Calculated properties

CoPdSn2 (P-3m1) by HSE06 (remark: without LO-TO splitting) → maximum zone-center phonon frequency (no LO-TO splitting) 239 cm^-1
SnGe6Si (P3m1) by HSE06 (remark: without LO-TO splitting) → maximum zone-center phonon frequency (no LO-TO splitting) 376 cm^-1
SrCaSb (I4/mmm) by LDA+SOC (remark: without LO-TO splitting) → maximum zone-center phonon frequency (no LO-TO splitting) 216 cm^-1
ZrTi2GeO8 (I-4) by PBEsol0 (remark: without LO-TO splitting) → maximum zone-center phonon frequency (no LO-TO splitting) 818 cm^-1
AuAg3 (I4/mmm), -3% biaxial strain in the (001) plane by vdW-DF3-opt2 (remark: without LO-TO splitting) → maximum zone-center phonon frequency (no LO-TO splitting) 165 cm^-1
delta′-dititanium nitride by PET-OMAD-S (machine-learned potential) (remark: without LO-TO splitting) → maximum zone-center phonon frequency (no LO-TO splitting) 655 cm^-1
PbGe2Si2 (R3m), on the lattice of SnGe2Si2 by r2SCAN (remark: without LO-TO splitting) → maximum zone-center phonon frequency (no LO-TO splitting) 395 cm^-1
AgIr7 (P4/mmm) by SevenNet-0 (machine-learned potential) (remark: without LO-TO splitting) → maximum zone-center phonon frequency (no LO-TO splitting) 185 cm^-1
MgIrAgAl (F-43m), on the lattice of MgIrRhAl by r2SCAN (remark: without LO-TO splitting) → maximum zone-center phonon frequency (no LO-TO splitting) 359 cm^-1
Pb3SnS4 (R-3m) by PBEsol (remark: without LO-TO splitting) → maximum zone-center phonon frequency (no LO-TO splitting) 233 cm^-1
Ge2Sn4SiC (Amm2), +1.6% uniaxial strain along [100], other dimensions held by HSE06 (remark: without LO-TO splitting) → maximum zone-center phonon frequency (no LO-TO splitting) 510 cm^-1
RbK2NaCl4 (P2/m) by PET-MAD-S 1.6 (machine-learned potential) (remark: without LO-TO splitting) → maximum zone-center phonon frequency (no LO-TO splitting) 185 cm^-1
Sc2Ni2Ga (Immm), on the lattice of Sc2Ni2Si by PET-OMat-S (machine-learned potential) (remark: without LO-TO splitting) → maximum zone-center phonon frequency (no LO-TO splitting) 296 cm^-1
MgGa2Se4 (magnesium gallium selenide) (R-3m) by rVV10 (remark: without LO-TO splitting) → maximum zone-center phonon frequency (no LO-TO splitting) 297 cm^-1
CaRu2GeAs (I4mm) by HSE06 (remark: without LO-TO splitting) → maximum zone-center phonon frequency (no LO-TO splitting) 292 cm^-1
HgTe (P42/mnm), +1.5% biaxial strain in the (001) plane by PBEsol (remark: without LO-TO splitting) → maximum zone-center phonon frequency (no LO-TO splitting) 136 cm^-1; vs experiment: HgTe (zinc blende, F-43m): highest zone-centre phonon = 116 cm⁻¹ (film, 1.5 K, resonant Raman scattering)
CsKS (R-3m) by r2SCAN (remark: without LO-TO splitting) → maximum zone-center phonon frequency (no LO-TO splitting) 183 cm^-1
CoW (Pm-3m) by r2SCAN (remark: not the ground state; without LO-TO splitting) → maximum zone-center phonon frequency (no LO-TO splitting) 225 cm^-1
GaGeTe (gallium germanium telluride) (C2/m), +0.75% uniaxial strain along [100] by rVV10 (remark: doubtful: it relaxed to a cell whose proportions differ from the given one's by over 8%; without LO-TO splitting) → maximum zone-center phonon frequency (no LO-TO splitting) 267 cm^-1; vs experiment: unstrained GaGeTe (alpha, trigonal layered, R-3m): highest zone-centre phonon = 296 cm⁻¹ (300 K, Raman scattering)
Hf4C (Pm-3m) by LDA (remark: without LO-TO splitting) → maximum zone-center phonon frequency (no LO-TO splitting) 546 cm^-1
zincblende beryllium selenide, at 10 GPa by PBEsol (remark: without LO-TO splitting) → maximum zone-center phonon frequency (no LO-TO splitting) 586 cm^-1; vs experiment: BeSe (F-43m): highest zone-centre phonon = 501 cm⁻¹ (film, Raman scattering)
Ta2MoPt (Fm-3m) by SevenNet-l3i5 (machine-learned potential) (remark: without LO-TO splitting) → maximum zone-center phonon frequency (no LO-TO splitting) 109 cm^-1
Mo2PdSi3 (Amm2) by PBEsol (remark: without LO-TO splitting) → maximum zone-center phonon frequency (no LO-TO splitting) 323 cm^-1
frohbergite (iron ditelluride) by r2SCAN (remark: without LO-TO splitting) → maximum zone-center phonon frequency (no LO-TO splitting) 269 cm^-1
Cs2Sn2Cl5I (Amm2), -2% biaxial strain in the (001) plane by MACE-MPA-0 (machine-learned potential) (remark: without LO-TO splitting) → maximum zone-center phonon frequency (no LO-TO splitting) 245 cm^-1
Mg3ZnSeTe3 (Cm) by r2SCAN (remark: without LO-TO splitting) → maximum zone-center phonon frequency (no LO-TO splitting) 290 cm^-1
Li2AlBSe4 (I-4) by r2SCAN (remark: without LO-TO splitting) → maximum zone-center phonon frequency (no LO-TO splitting) 556 cm^-1
In2C3N6 (C2/m), -3% uniaxial strain along [100] by PBEsol (remark: without LO-TO splitting) → maximum zone-center phonon frequency (no LO-TO splitting) 2108 cm^-1
PbHg2ZnTe4 (P-4m2) by HSE06 (remark: without LO-TO splitting) → maximum zone-center phonon frequency (no LO-TO splitting) 168 cm^-1
CdAgBi (P63mc), on the lattice of SrAgBi by r2SCAN (remark: without LO-TO splitting) → maximum zone-center phonon frequency (no LO-TO splitting) 131 cm^-1
MgZn2O3 (I-4m2), at 4 GPa by PBEsol (remark: without LO-TO splitting) → maximum zone-center phonon frequency (no LO-TO splitting) 598 cm^-1
Sc2LaSi6 (P6/mmm) by PET-OMat-S (machine-learned potential) (remark: without LO-TO splitting) → maximum zone-center phonon frequency (no LO-TO splitting) 468 cm^-1